Within r2SCAN+rVV10, InGeTe3 (R-3) is found to have an atomic volume of 31.8 A^3/atom.
Within r²SCAN, Ru<sub>3</sub>Fe (P6<sub>3</sub>/mmc) is found to have a calculated E<sub>g</sub> of 0.00 eV.
Ta<sub>4</sub>AsTe<sub>4</sub> (P4/mcc) was studied in r2SCAN+rVV10, where its D<sub>calc</sub> equals 8.10 g/cm3, its formation energy with respect to competing phases equals 125 meV atom⁻¹, its cohesive energy of the solid equals 5.50 eV per atom and its electronic density of states at the Fermi level N(E<sub>F</sub>) equals 0.38 per eV per atom.
Hf<sub>3</sub>Cs<sub>6</sub>AsF<sub>15</sub> (P31m) was studied in r²SCAN, where its atomic volume equals 21.9 A^3/atom.
NbLi<sub>3</sub>O<sub>4</sub> (C2) was studied in r²SCAN, where its atomic volume equals 9.2 A^3/atom. When NbLi3O4 (C2/m) is measured, the volume is 9.39 Å³/atom (20 K, diffraction).
ZnCu<sub>4</sub>Zr<sub>3</sub> (Im-3m) was studied in r²SCAN, where its D<sub>calc</sub> equals 7.53 g/cm3, its formation energy with respect to competing phases equals 169 meV atom⁻¹, its cohesive energy of the solid equals 4.32 eV per atom and its electronic density of states at the Fermi level N(E<sub>F</sub>) equals 0.63 per eV per atom.
Rb<sub>2</sub>SbSiF<sub>9</sub> (R3m) was studied in r²SCAN, where its net magnetization equals 0.00 μB per atom.
Within r2SCAN+rVV10, PbAcSnF7 (R3m) is found to have an atomic volume of 15.4 A^3/atom.
gahnite (Al<sub>2</sub>ZnO<sub>4</sub>) was studied in r2SCAN, of the electrons alone, at long wavelengths, where its n equals 1.795 and its refractive index anisotropy (Δn) equals 0.000. Measurements on it find a refractive index of 1.79 (spinel, at 589 nm, mineral gahnite).
Within r2SCAN+rVV10, matlockite-type BaBrF (P4/nmm) is found to have a D<sub>calc</sub> of 5.24 g/cm3, a formation energy with respect to competing phases of -70 meV atom⁻¹ and a cohesive energy of the solid of 5.01 eV per atom. In the lab, it shows a density of 4.96 g/cm³ (tetragonal).
Within r²SCAN, Li3Be2GeSi (R3m) is found to have a D<sub>calc</sub> of 2.43 g/cm3, a formation energy with respect to competing phases of 88 meV atom⁻¹, a cohesive energy of the solid of 3.13 eV per atom and an electronic density of states at the Fermi level N(E<sub>F</sub>) of 0.20 per eV per atom.
HgPt<sub>5</sub>As (P4/mmm) was studied in r²SCAN, where its formation energy from the elements equals -0.14 eV per atom.
MoNbHg<sub>2</sub>Se<sub>4</sub> (Pmm2) was studied in r2SCAN with spin-orbit coupling, where its average spin splitting at the Fermi level (r2SCAN) equals 61 meV.
Zn<sub>4</sub>Au<sub>3</sub>Pd (Im-3m) was studied in r²SCAN, where its width of the spectral range with hyperbolic behavior equals 0.00 eV, its C* (CIE L*C*h) equals 19, its lightness in CIE L*a*b* colour space equals 84, its CIELAB a* equals 17, its color coordinate b* equals 9 and its minimum principal-axis plasma energy ħω_p,min equals 8.12 eV.
Within r2SCAN+rVV10, CsClF (I4/mmm) is found to have a maximum phonon frequency ω<sub>max</sub> at the Gamma point (no NAC) of 414 cm-1, a Raman shift of the strongest line from 120 to 400 cm⁻¹ of 244 cm-1, a scattering efficiency S of the strongest band at Raman shifts from 120 to 400 cm⁻¹ of 474.1 10⁻⁹ per cm and steradian, a Raman efficiency summed over all non-longitudinal modes between 120 and 400 cm⁻¹ of 676.1 10⁻⁹ per cm and steradian and an integrated intensity of the strongest Raman peak between 120 and 400 cm⁻¹ relative to the whole spectrum of 31 %.
Within r²SCAN, CsSe (P6<sub>3</sub>/m) is found to have a minimum principal-axis plasma energy ħω_p,min of 0.36 eV and an integrated solar absorptance A<sub>sol</sub> of an optically flat surface of 79 %.
Within r2SCAN+rVV10, Cs3Mn2GeCl9 (Amm2) is found to have a formation energy from the elements of -1.87 eV per atom.
La3PbC (Pm-3m) was studied in anisotropic Eliashberg theory in r2SCAN, where its Tc within anisotropic Migdal-Eliashberg theory at the r2SCAN level equals 5.0 K.
Within r²SCAN, ordered In<sub>0.5</sub>Ga<sub>0.25</sub>Al<sub>0.25</sub>P (I-4) is found to have a formation energy from the elements of -0.50 eV per atom.
Within r2SCAN+rVV10, In<sub>2</sub>Mg<sub>2</sub>Li (R-3m) is found to have a formation energy from the elements of -0.14 eV per atom.
Zr<sub>2</sub>MgI<sub>4</sub>Cl<sub>2</sub> (P-3m1) (temperature: 300) was studied in r2SCAN+rVV10, where its lattice thermal conductivity along the most conductive direction at 300 K (dispersion-corrected r2SCAN) equals 10.5 W/m-K, its lattice contribution to the thermal conductivity along the least conducting axis at 300 K, calculated by solving the BTE with the r²SCAN functional equals 0.47 W/m-K, its ratio of the largest to the smallest principal lattice thermal conductivity at 300 K in r2SCAN with van der Waals interactions equals 22.2, its average lattice thermal conductivity κ<sub>L</sub> at 300 K without isotope scattering (Boltzmann transport equation, r2SCAN) equals 7.21 W/m-K, its mode-averaged phonon linewidth normalized by frequency at 300 K in r2SCAN with van der Waals corrections equals 1.6 % and its wave-like tunneling fraction of the lattice thermal conductivity at 300 K from the Boltzmann transport equation with r2SCAN equals 1 %.
Pb<sub>2</sub>Yb (Cmmm) was studied in phonons alone in r2SCAN, at 300 K, where its electron mean free path λ at 300 K (r2SCAN) equals 6.9 nm.
Within isotropic Eliashberg theory in PBEsol, Ba2MgSi (P4/nmm) is found to have a superconducting T<sub>c</sub> within the isotropic approximation to Eliashberg theory of 0.0 K.
Within r²SCAN, PtZrSi (Pnma) is found to have a net magnetization of 0.00 μB per atom.
Na2Li2SrP2 (R-3m) was studied in G0W0 with spin-orbit coupling, where its calculated E<sub>g</sub> equals 2.26 eV.
Within r²SCAN, GeSb2 (Pnma) is found to have a D<sub>calc</sub> of 5.39 g/cm3 and a cohesive energy of the solid of 2.91 eV per atom.
WO<sub>3</sub> (P31m) was studied in r²SCAN, where its atomic volume equals 15.1 A^3/atom. When WO3 (P21/c) is measured, the volume is 13.24 Å³/atom (diffraction).
Within r2SCAN with independent particles and HSE06's gap, AgMoO<sub>6</sub>As (P2<sub>1</sub>2<sub>1</sub>2<sub>1</sub>) is found to have an IPA optical dielectric constant of 4.32, an Abbe value of 16.3, a polarization-dependent absorption edge shift of 0.03 eV and an absorption coefficient at 589 nm of 0.00 per μm.
Li4AuN (Pmma) was studied in r²SCAN, where its net magnetization equals 0.00 μB per atom.
Cd<sub>2</sub>BiHoO<sub>6</sub> (R3) (gap: HSE06, wavelength: 589, thickness: 500) was studied in an independent-particle absorption spectrum (PBE, shifted to HSE06's gap) (remark: 4f levels left out), where its calculated optical absorption edge minus bandgap equals 0.55 eV, its polarization-dependent absorption edge shift equals 0.10 eV, its absorption coefficient at 589 nm equals 0.00 per μm, its theoretical maximum solar cell efficiency for a film 500 nm thick equals 3.8 %, its RI at 589 nm equals 2.25 and its birefringence (λ = 589 nm) equals 0.050.
Ga<sub>2</sub>ZnSiN<sub>4</sub> (I-42m) was studied in r²SCAN, where its effective hole mass m<sub>h</sub>* along the direction of largest mass equals 1.83 m_e, its VB1–VB2 splitting at the VBM equals 0.99 eV, its minimum CB to CB+1 separation ΔE<sub>min</sub> around the CBM equals 0.85 eV and its smallest energy separation to the next band among states near the valence band maximum equals 0.09 eV.
PdIr<sub>2</sub>Li<sub>3</sub> (P-6m2) was studied in phonons alone in PBEsol, at 300 K, with spin-orbit coupling, where its phonon-limited electrical resistivity at 300 K including spin-orbit coupling equals 9.68 micro-ohm cm and its electron λ<sub>mfp</sub> (300 K, with SOC) equals 14.1 nm.